Computed values

[r2SCAN] CaThGe₃O₉ in R3̄, neutral O-site vacancy: change in total cell magnetization due to one vacancy = 0.00 μB
[r2SCANh] scheelite-type BaMoO₄: calculated direct band gap = 5.44 eV, density ρ = 4.93 g/cc, decomposition energy (negative if stable) = -119 meV atom⁻¹; vs experiment: optical gap 4.3 eV (scheelite, powder, solid-state synthesis at 900 C, crystallite size 154 nm, UV-Vis absorption), density 4.975 g/cm³ (298 K)
[HSE06] Ag₆Al₅Si₆BO₂₄ in P1: V/N = 17.5 Å3/atom
[r2SCAN] Pd₄CuAg(011̄1) surface in P3̄m1: surface energy γ = 1.52 J/m^2
[PBEsol] SrPd₂As₂(112) surface in I4/mmm: WF = 3.95 eV
[r2SCAN+rVV10] MgAl₂GeAs₄ in Pmn2₁: K_0 = 69 GPa
[PBEsol] Cu6Sn5 in C2/m: K_0 = 97 GPa; vs experiment: Cu6Sn5 (C2/c): bulk modulus 84.4 GPa (ultrasonic pulse-echo)
[HSE06] Ca₇Cu₈ZnO₁₆ in P4mm: calculated E_g = 2.27 eV
[r2SCAN] MgHfZr₄N₆ in C2/m: calculated E_g = 0.00 eV
[the study of adsorption in HSE06 (starting from r2SCAN's structures)] LaBi₂CuO₄Br₂(001) surface in I4̄m2, slab: large: adsorption energy E_ads of CO calculated with the HSE06 hybrid functional = -0.77 eV
[PBEsol, at the ground state's structure] GdO(OH) in P21/m: estimated depth of the Ce³⁺ 5d level below the conduction band edge = -0.05 eV
[r2SCAN] Na₁₂BiNb₃O₁₆(112̄0) surface in R3m: surface energy γ = 0.96 J/m^2
[HSE06] GaAsO₄ in Pnma: calculated E_g = 4.69 eV
[r2SCAN] PtGe₄ in Ccce: V/N = 17.8 Å3/atom
[r2SCAN] Sc4HC2SbO in P63mc (remark: the magnetic order is undecided): net magnetic moment μ = 0.01 μ_B/atom
[r2SCAN] NdCuGe in P6₃/mmc: average energy of a set of vacancies = 1.90 eV
[r2SCAN+rVV10] K₂SrAl₄Si₄ in I4/mmm: G-modulus = 23 GPa, E = 57 GPa
[r2SCAN] LuHf₂Ta₄N₈ in P2/m: formation energy per atom = -1.51 eV atom⁻¹
[r2SCAN+rVV10] In₂Ga₃Sb₃As₂(100) surface in Imm2: surface energy γ = 0.68 J/m^2
[r2SCAN+rVV10] Ga₂Al₂Ge₄TeSe₃ in R3m: E = 56 GPa
[r2SCAN] Zn₂Sn₅Te₈ in R3̄m: G-modulus = 10 GPa, E = 28 GPa
[r2SCAN+rVV10] Rb₂LiCuMg₂Te₄ in C222: decomposition energy (negative if stable) = 10 meV atom⁻¹
[r2SCAN] BiScO3 in C2/c: electronic dielectric permittivity ε_el (r2SCAN meta-GGA) = 5.27
[RPBE] Cu₁₁ZnGa₄(001) surface in Cmm2, slab: large (remark: relaxed again to a volume 8% larger than its try's): RPBE ΔE_ads(*H) = -0.08 eV, CH₃ adsorption energy using the revised PBE functional of Hammer, Hansen and Nørskov = 1.01 eV, RPBE ΔΔE_ads (H − CH₃) = -1.09 eV